Ba2TiSnO6 (P4/mmm), +2% biaxial strain in the (110) plane
functional: DFT (PBEsol)
total energy per atom referenced to zero strain: 9.723 meV/atom
average in-plane stress (σxx + σyy)/2 (tensile > 0): 5.927 GPa

Co₃Ni₂Si₁₀ (I4/mmm), -1.6% biaxial strain in the (110) plane
functional: DFT (PBE)
strain along the (110) plane normal: 2.007 %

ordered Sn₀.₅Ge₀.₅Se (R3̄m)
functional: WC
average volume per atom: 25 Å³/atom

CaBi₂SnO₆ (R3̄), +1.5% biaxial strain in the (0001) plane, other dimensions held
functional: SCAN
remark: doubtful
directionally averaged hole effective mass (harmonic mean): 3.572 m₀

FeCr2S2Se2 (C2/m)
functional: vdW-DF-C09
average DOS within approximately ±0.2 eV of the Fermi level: 0.555 states/eV per atom
spin polarization near EF: 82.33 %
maximum spin magnetic moment on a single atom: 2.991 μB

MgZnO2 (Pm), -2.25% biaxial strain in the (001) plane
functional: DFT (PBE)
unit-cell parameter a: 5.115 Å
b: 3.228 Å
c-axis lattice parameter: 11.63 Å
D_calc: 4.208 g/cm^3
mean NN distance: 1.978 Å
shortest Mg–neighbor distance in the first coordination shell: 1.964 Å

CsCl-type YZn
functional: DFT (PBEsol)
calculated band gap: 0.0 eV
experiment: band gap 0 eV (a metal, no gap)

CuHfN₂ (P3m1), -3% uniaxial strain along [0001]
functional: DFT-LDA
average DOS within approximately ±0.2 eV of the Fermi level: 0.819 states/eV per atom
average Fermi velocity: 2.689 10⁵ m/s
total energy per atom referenced to zero strain: 10.81 meV/atom

ordered AlAs₀.₅Sb₀.₅ (P4̄m2)
functional: DFT (PBEsol)
enthalpy of formation: -0.2 eV per atom

NbMoN₂ (P3m1)
functional: MACE-MPA-0 (machine-learned potential)
remark: without LO-TO splitting
highest-frequency Γ mode without LO–TO splitting: 476 cm-1

PbBi₂Te₄, 2D form
functional: revTPSS
electron affinity (EA): 4.4 eV

TiWO₅ (I4mm)
functional: SCAN
remark: doubtful
electron band mass: 0.42 m₀

Pt₆ZnSn (P4/mmm), -2.4% uniaxial strain along [001]
functional: DFT (PBEsol)
average volume per atom: 15 Å³/atom

BaTaO₃ (Pm3̄m)
functional: DFT (PBEsol)
average DOS within approximately ±0.2 eV of the Fermi level: 0.229 states/eV per atom
Hill-averaged shear modulus GH: 96.67 GPa
VRH-averaged elastic modulus E: 249.1 GPa
elastic constant C11: 377.9 GPa
elastic constant C12: 105.3 GPa
elastic constant C44: 76.60 GPa

SnPtSe₄, 2D form
functional: DFT-LDA
min. optical phonon freq. at Γ (imag. as negative): 79.75 cm-1

body-centered cubic molybdenum
functional: DFT (PBE)
average volume per atom: 16 Å³/atom
experiment: volume 15.58 Å³/atom (diffraction)

YIr₂Si₂ (I4/mmm)
functional: DFT-LDA
average DOS within approximately ±0.2 eV of the Fermi level: 0.340 states/eV per atom

La2MnAlO6 (P4/mmm)
functional: HSE06 hybrid DFT
remark: doubtful
total magnetic moment per atom: 0.4 Bohr magnetons per atom

InGaN2 (P3m1)
functional: GFN1-xTB (tight binding)
remark: without LO-TO splitting
highest-frequency Γ mode without LO–TO splitting: 465 cm-1

Ti₃ReS₈ (P6̄m2)
functional: DFT (PBE)
maximum spin magnetic moment on a single atom: 0.000 μB

BaCaTi2O6 (Pm)
functional: DFT (PBEsol)
directionally averaged hole effective mass (harmonic mean): 1.231 m₀

antiperovskite La₃AlN (Pm3̄m), at 1 GPa
functional: PBE+D3
remark: without LO-TO splitting
highest-frequency Γ mode without LO–TO splitting: 326 cm-1

calcium peroxide (I4/mmm)
functional: DFT (PBEsol)
remark: doubtful
directionally averaged hole effective mass (harmonic mean): 1.829 m₀

rock salt sodium chloride (Fm3̄m)
functional: r2SCAN meta-GGA
average volume per atom: 22 Å³/atom
experiment: volume 22.43 Å³/atom (diffraction)